Simulation summary

Calculations on tetragonal RbCdScN₂ [#115] with LDA yield an elastic stiffness constant C13 of 16.01 GPa, an elastic stiffness constant C33 of 87.10 GPa, an elastic stiffness constant C44 of 3.01 GPa and a Poisson's ratio from the Hill-averaged bulk and shear moduli of 0.344.
In experiments on unstrained ZrO2 (Pca21), the volume is 11.28 Å³/atom (diffraction). With rigid-ion Morse (force field), we obtain for ferroelectric orthorhombic ZrO₂ (+1% (100) biaxial strain) an average volume per atom of 11.6 Å^3/atom.
In experiments on unstrained La2O3 (P-3m1), the static permittivity is 30 (approximate). Calculations on hexagonal La₂O₃ [#164] (-1% (0001) biaxial strain) with GGA-PBEsol yield a static dielectric constant of 25.6.
With SevenNet-l3i5 (machine-learned potential), we obtain for rhombohedral ZrTa₄C₅ [#166] (-2% (0001) biaxial strain) an elastic strain energy of 14.29 meV/atom and a ⟨σ∥⟩ (tension positive) of -10.06 GPa.
Calculations on orthorhombic Ag₃As [#25] (+1% (001) biaxial strain) with optB86b-vdW yield a calculated bandgap of 0.00 eV.
With r²SCAN, we obtain for trigonal Ga₂PI [#156] (remark: doubtful: it includes the strain energy of another functional's geometry) an enthalpy of formation of -0.18 eV/atom.
Calculations on trigonal In₂BAlAs₄ [#156] with GFN1-xTB (tight binding) (remark: without LO-TO splitting) yield a highest-frequency Γ mode without LO–TO splitting of 601 cm^-1.
Calculations on Fe3Co2 [C2/m] (-1% biaxial strain in the (010) plane) with EAM (force field) yield an average volume per atom of 11.4 Å^3/atom.